Within v2-sregTM, thionyl dichloride (No. 11) is found to have a hole effective mass (harmonic mean over directions) of 2.930 m_e. tungsten(VI) oxide (No. 129) was studied in r2SCAN50, where its theoretical energy gap equals 4.72 eV. In the lab, WO3 (P21/c) shows a band gap of 2.7 eV. YAgRb2F6 (No. 225) was studied in HSE06 hybrid DFT, where its theoretical minimum direct energy gap equals 5.075 eV and its median of the energy distribution of optical transitions equals 16.10 eV. Within HSE06 hybrid DFT, Cd2Ag4SiGeS8 (No. 6) is found to have a length of lattice vector a of 6.634 Å, a cell parameter along the b axis of 7.766 Å, a c of 7.100 Å, a mass density of 4.601 g/cm³, an avg. NN distance rNN of 2.312 Å and an angle between the a and c axes of the conventional cell of 90.17 deg. SnTi2 (No. 194) was studied in HSE03, where its V/N equals 18.0 Å³ per atom. Experiment gives SnTi2 (P63/mmc) a volume of 17.81 Å³/atom (diffraction). Within HSE06 hybrid DFT, Ga2PdPt3Y2 (No. 156) is found to have a formation energy per atom of -1.19 eV per atom. Within HSE06 hybrid DFT, Zn3MgC4N8 (No. 166) is found to have a theoretical minimum direct energy gap of 3.905 eV, a G_Hill of 33.47 GPa, a Hill-averaged Young's modulus of 91.51 GPa, an elastic constant C11 of 149.8 GPa, an elastic constant C12 of 64.46 GPa and an elastic constant C13 of 74.15 GPa. AgPd2Zn (Fm-3m) (started as I4/mmm) was studied in r2SCAN meta-GGA, where its DOS within ~0.2 eV of EF equals 0.193 states/eV per atom, its average vF equals 9.426 10⁵ m/s, its G_Hill equals 26.03 GPa, its Hill-averaged Young's modulus equals 73.78 GPa, its elastic constant C11 equals 156.9 GPa and its elastic constant C12 equals 143.8 GPa. Within r2SCAN+D3(BJ), CAl4Br6O (No. 160) (in the unit cell of CAl4Cl6O) is found to have an electron band mass of 0.88 m_e. Within mTASK, C14H14Cl2ZnN2O (P-1) (on the lattice of C14H14Cl2HgN2O) is found to have a theoretical energy gap of 2.75 eV. Within MS2, Au2MgSiS2TeSe (No. 9) is found to have a DOS within ~0.4 eV of EF of 0.280 states/eV per atom. rhombohedral barium bismuthate (shear strain of +3.6% between the [0001] and [11-20] directions) was studied in PET-MAD-S 1.6 (machine-learned potential), where its E_strain equals 2.457 meV/atom and its tangential stress equals 1.513 GPa. IrCo3Ti4Sb4 (No. 215) was studied in HSE06 hybrid DFT, where its formation energy per atom equals -0.71 eV per atom. hexagonal gallium(III) phosphide was studied in DFT (PBEsol), where its hole effective mass (harmonic mean over directions) equals 0.257 m_e. As measured, GaP (cubic, F-43m) has a hole mass of 0.6 m_e. NaCl-type chromium monocarbide ((001) in-plane biaxial strain of -3%, no out-of-plane cell relaxation) was studied in AM05, where its net magnetization equals 0.00 μB per atom. SnZnCu2SSe3 (No. 1) (uniaxially strained by -0.5% along [001]) was studied in r2SCAN meta-GGA, where its E_strain equals 0.137 meV/atom and its uniaxial tensile stress (negative in compression) equals -0.382 GPa.